We ran r2SCAN+rVV10 on VCrP2Se8 (C2) and found that its max. atomic spin moment ms is 2.883 μB.
We ran GGA-PBE on the manganese nickel titanium oxide MnNiTi2O6 (R3) and found that its max. atomic spin moment ms is 3.838 μB.
We ran GGA-PBE on the cesium thallium iron fluoride Cs2TlFeF6 (Fm-3m) and found that its max. atomic spin moment ms is 3.924 μB.
When Sr2TiVO6 (P4/mmm) is calculated with GGA-PBE (remark: doubtful: the smearing may have much effect on the result), the max. atomic spin moment ms is 0.818 μB.
When the (010) facet of sodium cobalt fluoride NaCoF4 (Cmmm) (3.6 Å slab) is calculated with GGA-PBEsol, the max. atomic spin moment ms is 2.975 μB.
When a Cd dopant on an Al site (Cd_Al) in a sheet of magnesium aluminum hydride (on 1 of 8 sublattice sites) is calculated with GGA-PBEsol, the max. atomic spin moment ms is 0.200 μB.
When samarium oxychloride (P4/nmm) is calculated with r²SCAN, the max. atomic spin moment ms is 4.913 μB.
When a neutral In monovacancy (V_In) (6-fold site) in barium strontium indium oxide BaSrIn2O5 (Cc) (supercell size: 36 atoms) is calculated with GGA-PBE, the max. atomic spin moment ms is 0.357 μB.
As measured, Li2MnO3 (C2/m) has an ordered moment of 2.29 μB (for Mn, roughly, at 10 K, by neutron diffraction, on a single crystal). We ran PBEsol+U on layered Li2MnO3 and found that its max. atomic spin moment ms is 2.924 μB.
In experiments on CoFe (CuZn type, Pm-3m), the ordered moment is 3 μB (for Fe, ordered state). We ran GGA-PBE on the Co-Fe compound CoFe (R-3m) and found that its max. atomic spin moment ms is 2.775 μB, its orientationally averaged unscreened plasma frequency is 6.371 eV, its in-plane Drude plasma frequency is 6.364 eV, its Drude plasma energy ħω_p along the c axis is 6.385 eV, its ρ0λ averaged over transport directions is 7.635 10⁻¹⁶ Ω m² and its product of resistivity and electron mean free path in the ab plane is 7.653 10⁻¹⁶ Ω m².
We ran r²SCAN on a 2D sheet of NiPSe2S (remark: not the ground state) and found that its max. atomic spin moment ms is 1.347 μB.
In experiments on Mn3Sn (P63/mmc), the ordered moment is 3 μB (for Mn, by neutron diffraction). When the Mn-Sn compound Mn3Sn (P63/mmc) is calculated with vdW-DF-C09, the max. atomic spin moment ms is 1.643 μB.
We ran GGA-PBE on O substituting for F in InHF2 (P4/mmm) (25% O) (remark: doubtful) and found that its max. atomic spin moment ms is 0.704 μB.
We ran GGA-PBEsol on the cerium iron silicide CeFeSi (P4/nmm) and found that its max. atomic spin moment ms is 0.116 μB.
When In substituting for Sn (site 2 of 3) in Ge2Sn3SiN8 (Pm) (1 in 6) is calculated with revPBE, the max. atomic spin moment ms is 0.241 μB.
We ran GGA-PBEsol on the (110) facet of NaCl-type gadolinium monosulfide (7.8 Å slab) (remark: not the ground state) and found that its max. atomic spin moment ms is 6.825 μB.
When a sheet of CeTe3 (Cmcm) (2 layers) is calculated with PBE+D3(BJ), the max. atomic spin moment ms is 0.707 μB.
When the manganese indium titanium oxide MnIn2TiO6 (P-6m2) is calculated with LDA, the max. atomic spin moment ms is 3.141 μB.
When the (111) facet of manganese germanide Mn3Ge (Pm-3m) (8.3 Å slab) is calculated with GGA-PBEsol, the max. atomic spin moment ms is 2.121 μB.
We ran rev-vdW-DF2 on a neutral Ga monovacancy (V_Ga) (site 2 of 2) in scandium gallium aluminum nitride Sc3Ga2AlN6 (Cm) (supercell size: 36 atoms) and found that its max. atomic spin moment ms is 0.449 μB.
When a neutral Sb monovacancy (V_Sb) in K2SbNbO6 (Pmm2) (supercell size: 40 atoms) is calculated with LDA, the max. atomic spin moment ms is 0.553 μB.
When Mo substituting for In in InGaO3 (R3c) (25% Mo) is calculated with GGA-PBEsol (remark: doubtful), the max. atomic spin moment ms is 1.539 μB.
When the (010) facet of sodium manganese chloride Na2MnCl4 (Pbam) (6.0 Å slab) is calculated with GGA-PBE, the max. atomic spin moment ms is 4.463 μB.
We ran GGA-PBE on a Ti dopant on a B site (Ti_B) in w-boron nitride (on 1 of 24 sublattice sites) and found that its max. atomic spin moment ms is 0.684 μB.